* Zr4TiN5 in R-3m: DFT-r2SCAN lattice constant a 3.203 Å, lattice constant c 39.09 Å, density 6.925 g/cm³, mean distance to the nearest neighbour 2.252 Å
* CoNi3SiGe3 in Pm: DFT-PBEsol density of states within about 0.2 eV of the Fermi level 0.322 states/eV per atom
* 1T'-molybdenum ditelluride, +1% [010] uniaxial strain: DFT-r2SCAN density of states within about 0.4 eV of the Fermi level 0.312 states/eV per atom
* zirconium nitride (ZrN) in P6_3/mmc: PET-OMat-S (machine-learned potential) volume 12 Å³ per atom; vs measured: ZrN (Fm-3m): volume 11.99 Å³/atom (diffraction)
* rocksalt cadmium selenide: AM05 mean Fermi velocity 4.163 10⁵ m/s
* MgZn4O5 in I-4m2, +3% biaxial strain in the (110) plane, other dimensions held: DFT-PBEsol electron effective mass 0.17 electron masses
* MnFe2Pd4Ni5 in Pmm2, (001) plane strained biaxially by -1%: DFT-PBE calculated band gap 0.0 eV
* NaNbO3 in Pm-3m: GW (G₀W₀@PBE) calculated band gap 2.6 eV; vs measured: band gap 3.29 eV (cubic perovskite)
* Li2Fe2PAs in P4mm, -1.5% [001] uniaxial strain: SevenNet-0 (machine-learned potential) volume 14 Å³ per atom
* GaNi2Al in Fm-3m: DFT-PBE density 7.261 g/cm³, mean distance to the nearest neighbour 2.515 Å, lattice constant a 5.807 Å, mean distance from the Ga site to its 8 nearest neighbours 2.515 Å
* MgPb4Se2Te3 in I-4m2: DFT-PBEsol hole mass (harmonic mean over directions) 0.465 m_e
* Co2NF in R3m: PBE+U (remark: doubtful) density of states within about 0.2 eV of the Fermi level 0.321 states/eV per atom, spin polarisation near the Fermi level 49.79 %
* InGaAlP3 in Imm2, on the lattice of InGaAlAs3: PBEsol+D3(BJ) hole mass (harmonic mean over directions) 0.165 m_e
* Fe2Co6NiSi3 in I4/mmm, +2% [100] uniaxial strain: WC density of states within about 0.4 eV of the Fermi level 0.877 states/eV per atom, spin polarisation near the Fermi level -43.46 %, largest spin moment on one atom 2.669 μB
* HfZr3O8 in Pmmm, external pressure of 6 GPa: optB88-vdW (remark: doubtful) hole mass (harmonic mean over directions) 0.714 m_e
* GaNbTe2Se2, 2D sheet: DFT-PBE (remark: doubtful) lattice constant b 6.958 Å